First-principles data

| formula | space group | theory | result | measured |
|---|---|---|---|---|
| BiPt2O4 | #2 | DFT (r2SCAN) | mass density 11.96 g/cm3; ΔE vs. competing phases 27 meV per atom; cohesive energy 4.41 eV atom⁻¹; D(EF) 0.17 per eV per atom | - |
| Sc5C2Cl9 | #2 | DFT (r2SCAN) | cell volume per atom 23.0 Å³/atom | - |
| Sc24In7AsS48 | #146 | r²SCANh | calculated energy gap 2.25 eV | - |
| Ca5CdO6 | #12 | DFT (r2SCAN) | formation enthalpy -2.91 eV atom⁻¹ | - |
| LuTiO3 perovskite | - | r²SCAN+U | K0 189 GPa | - |
| NiAs-type TiSb | - | DFT (r2SCAN) | cell volume per atom 22.1 Å³/atom | volume 22.91 Å³/atom (diffraction) |
| Sr(PF6)2 | #115 | r²SCAN+rVV10 | formation enthalpy -3.15 eV atom⁻¹ | - |
| ordered Sn0.5Ge0.5S(011) surface | #26 | r²SCAN+rVV10 | surface energy σ 0.41 J/m² | - |